Simulation summary

B27 TiSi ((001) in-plane biaxial strain of +3%, no out-of-plane cell relaxation) was studied in r2SCAN, where its density of states within about 0.2 eV of the Fermi level equals 0.286 states/eV per atom.
Within PW91, KLaHf2O6 [Amm2] is found to have a calculated smallest direct gap of 3.803 eV.
Within PBE0@PBE, Hf2SnSiO8 [I-4m2, No. 119] ((001) in-plane biaxial strain of +2%, no out-of-plane cell relaxation) is found to have a calculated band gap of 5.91 eV.
LaLuO3 [P63/mmc, No. 194] was studied in MACE-MPA-0 (machine-learned potential), where its lowest optical phonon at the zone centre (negative if imaginary) equals 54.95 cm⁻¹.
Within PBE, YScGa4N6 [Cm] (-2.4% biaxial strain in the (001) plane) is found to have a volume of 12.8 Å³ per atom.
Within PBE, YInSc2Al2N6 [C2] (+1.6% uniaxial strain along [010], other dimensions held) is found to have an energy relative to the unstrained cell of 2.987 meV/atom and a uniaxial stress, positive in tension of 5.727 GPa.
Within SevenNet-0 (machine-learned potential), CoNiAl2 [P4/mmm, No. 123] (-3.6% equibiaxial strain in (110)) is found to have a volume of 11.7 Å³ per atom.
Within r2SCAN, AlGaO3 [R3c, No. 161] (remark: without LO-TO splitting) is found to have a highest zone-center phonon frequency of 729 cm⁻¹.
Measurements on unstrained ZrO2 (monoclinic, P21/c) find a highest zone-centre phonon of 757 cm⁻¹ (highest Raman-active mode, Raman spectroscopy). anatase-type ZrO2 [I41/amd] (+0.5% uniaxial strain along [001]) was studied in PBEsol (remark: without LO-TO splitting), where its highest zone-center phonon frequency equals 618 cm⁻¹.
Li2SiO3 [Cmc21, No. 36] (-2.4% equibiaxial strain in (001)) was studied in LDA, where its mean electron effective mass equals 0.57 electron masses.
Within PBEsol, BaSnS2 [P21/c] (+2% uniaxial strain along [010]) (remark: without LO-TO splitting) is found to have a highest zone-center phonon frequency of 274 cm⁻¹.
SnGeSb4Se8 [Cm, No. 8] (+1.5% strain applied along the [100] axis) was studied in PBE, where its volume equals 29.4 Å³ per atom.
When unstrained PtSe2 (1T, P-3m1) is measured, a = 3.728, c = 5.081 Å. When unstrained PtSe2 (P-3m1) is measured, the density is 9.53 g/cm³. 1T-PtSe2 (+1% equibiaxial strain in (0001)) was studied in PBE+D3(BJ), where its lattice constant a equals 3.809 Å, its lattice constant c equals 4.753 Å, its density equals 9.813 g/cm³, its mean distance to the nearest neighbour equals 2.534 Å, its shortest distance from Pt to its first shell of neighbours equals 2.534 Å and its longest distance from Pt to its first shell of neighbours equals 2.534 Å.
A two-dimensional structure of HfTiS2Se2 (biaxially strained in plane by +2%) was studied in MS2, where its ionization potential equals 5.76 eV.
Within r2SCAN+rVV10, Hf2Zr2SnS10 [P-3m1, No. 164] is found to have a mean electron effective mass of 0.64 electron masses.
Within PBE, Ga7P4Sb3 [Cm, No. 8] (+1.5% equibiaxial strain in (001)) is found to have a longest distance from Sb to its first shell of neighbours of 2.713 Å and a strain normal to the (001) plane of -0.990 %.
Within r2SCAN, ZnInGe [F-43m] (on the lattice of LiInGe) is found to have a density of states within about 0.2 eV of the Fermi level of 0.457 states/eV per atom and a mean Fermi velocity of 9.873 10⁵ m/s.
Within PBEsol, V4CN3 [Pm-3m, No. 221] (under 7.5 GPa pressure) is found to have a volume of 8.3 Å³ per atom.
Within HSE06, B3AlP4 [P-4m2, No. 115] is found to have a calculated smallest direct gap of 1.268 eV.
As measured, CaAl2 (Fd-3m) has a volume of 21.49 Å³/atom (diffraction). Within PET-OMAD-S (machine-learned potential), C15 CaAl2 [Fd-3m] is found to have a volume of 20.9 Å³ per atom.
In experiments on Au (Fm-3m), the bulk modulus is 180 GPa (fcc). Au was studied in SevenNet-l3i5 (machine-learned potential), where its bulk modulus equals 139 GPa.
Within MACE-MPA-0 (machine-learned potential), Ge5Si11 [Pm, No. 6] (+0.5% equibiaxial strain in (001)) is found to have a volume of 21.4 Å³ per atom.
Within MACE-MPA-0 (machine-learned potential), Ba3Zr2Te7 [I4/mmm, No. 139] is found to have a volume of 37.5 Å³ per atom.
Within PBE, Co2Cu3 [R-3m, No. 166] is found to have a lattice constant a of 2.511 Å, a lattice constant c of 31.72 Å, a density of 8.877 g/cm³, a mean distance to the nearest neighbour of 2.511 Å, a shortest distance from Cu to its first shell of neighbours of 2.511 Å and a longest distance from Cu to its first shell of neighbours of 2.583 Å.
BaCaMg2Zn2 [Amm2, No. 38] (-1% equibiaxial strain in (100)) was studied in MACE-MPA-0 (machine-learned potential), where its energy relative to the unstrained cell equals 0.864 meV/atom and its mean in-plane stress, positive in tension equals -0.532 GPa.
ZnSiN2 [R3m] was studied in HSE06, where its calculated smallest direct gap equals 2.058 eV.
Ca2InNiO5 [Ima2] was studied in PBE+U, where its largest spin moment on one atom equals 1.490 μB.
HfTi2O6 [C222, No. 21] (under 2 GPa pressure) was studied in PBE, where its lattice constant a equals 5.747 Å, its lattice constant b equals 10.23 Å, its lattice constant c equals 6.433 Å, its density equals 3.251 g/cm³, its mean distance to the nearest neighbour equals 1.822 Å and its shortest distance from Ti to its first shell of neighbours equals 1.806 Å.
D022 VPd3 was studied in PBEsol (remark: not the ground state), where its density of states within about 0.2 eV of the Fermi level equals 0.836 states/eV per atom, its mean Fermi velocity equals 2.912 10⁵ m/s, its spin polarisation near the Fermi level equals 21.51 %, its largest spin moment on one atom equals 0.358 μB, its Drude plasma energy (mean over directions) equals 4.098 eV and its Drude plasma energy (in the basal plane) equals 4.291 eV.
InB3N3P [P3m1, No. 156] was studied in PBE+D3(BJ), where its volume equals 11.4 Å³ per atom.
TiGeSi2O8 [P3m1] (at 5 GPa) was studied in LDA, where its volume equals 18.6 Å³ per atom.
Within CHGNet 0.3.0 (machine-learned potential), TiWO5 [I4mm, No. 107] (under 10 GPa pressure) (remark: doubtful: it relaxed to a cell whose proportions differ from the given one's by over 8%) is found to have a volume of 16.1 Å³ per atom.